{"compound": "rock-salt hafnium mononitride", "space_group": "#225", "method": "LDA", "average volume per atom [Å^3/atom]": 11, "observed": "volume 11.53 Å³/atom (diffraction)"}
{"compound": "Ag2 Au1 In2", "space_group": "#42", "method": "PBEsol", "density of states within about 0.4 eV of the Fermi energy [states/eV per atom]": 0.281}
{"compound": "bcc elemental iron(111) surface", "system": "5.6 Å slab", "method": "PBEsol", "density of states within about 0.2 eV of the Fermi energy [states/eV per atom]": 1.532, "spin polarization near the Fermi level [%]": 3.21, "maximum local spin moment [Bohr magnetons]": 2.708}
{"compound": "ordered W0.5Mo0.5Al5", "space_group": "#149", "system": "substitutional zinc impurity at the aluminum site (site 3 of 5), 1/30 substitution", "method": "MACE-MPA-0 (machine-learned potential)", "substitution energy [eV]": 0.1}